## Nb8LiO11 in P-3m1, no. 164
r2SCAN meta-GGA results
mean atomic volume: 12.7 Å³/atom

## RhNaSi in P4/nmm, no. 129
r2SCAN meta-GGA results
mean atomic volume: 18.8 Å³/atom

## In2Pt2YLi3 in R3m, no. 160
DFT (PBEsol) results
mean atomic volume: 17.5 Å³/atom

## Sr23CePoTe7O48 in P-1
r2SCANh results
mean atomic volume: 14.9 Å³/atom

## Au3BaRb in Cmcm, no. 63
r2SCAN meta-GGA results
mean atomic volume: 31.1 Å³/atom

## Sc2GeTe in P4/nmm
r2SCAN meta-GGA results
mean atomic volume: 23.6 Å³/atom

## Bi9Lu6PbTe24 in R3m, no. 160
r2SCAN+rVV10 results
mean atomic volume: 34.2 Å³/atom

## CaAs2O6 in C2/c, no. 15
r2SCAN meta-GGA results
mean atomic volume: 16.1 Å³/atom

## In2SbS2 in P-3m1, no. 164
r2SCAN+rVV10 results
mean atomic volume: 28.4 Å³/atom

## SnPt2Th2 in P4/mbm, no. 127
r2SCAN meta-GGA results
mean atomic volume: 24.1 Å³/atom

## SnSc2Nd2SiO in C2/m, no. 12
r2SCAN meta-GGA results
mean atomic volume: 22.1 Å³/atom

## Al2PdF8 in C2/m, no. 12
r2SCAN meta-GGA results
mean atomic volume: 12.9 Å³/atom

## rucklidgeite (PbBi2Te4) in R-3m
r2SCAN+rVV10 results
mean atomic volume: 34.6 Å³/atom

## Gd2W4O15 in P21/c
r2SCAN+rVV10 results
mean atomic volume: 15.9 Å³/atom

## La2TbAu2As4 in C2/m, no spin
r2SCAN meta-GGA results
mean atomic volume: 24.9 Å³/atom

## Mo2TeI2 in Cmcm, no. 63
optB86b-vdW results
mean atomic volume: 29.6 Å³/atom

## V2Ti3N6 in P21/m, no. 11
r2SCAN meta-GGA results
mean atomic volume: 10.2 Å³/atom

## CaSe in R-3m
r2SCAN meta-GGA results
mean atomic volume: 26.4 Å³/atom

## In2BeS4 in I-4, no. 82
r2SCAN+rVV10 results
mean atomic volume: 21.9 Å³/atom

## RuSrGe3 in I4mm, no. 107
r2SCAN meta-GGA results
mean atomic volume: 20.3 Å³/atom

## roquesite (copper indium disulfide)
r2SCAN meta-GGA results
mean atomic volume: 21.2 Å³/atom
lab value: volume 21.22 Å³/atom (diffraction)

## SnZnAg2Te2S2 in Fmm2, no. 42
r2SCAN+rVV10 results
mean atomic volume: 26.8 Å³/atom

## wakefieldite (yttrium vanadate)
PBE0 results
mean atomic volume: 13.2 Å³/atom
lab value: volume 13.28 Å³/atom (diffraction)

## ZnCuTeI in R3m, no. 160
r2SCAN+rVV10 results
mean atomic volume: 27.6 Å³/atom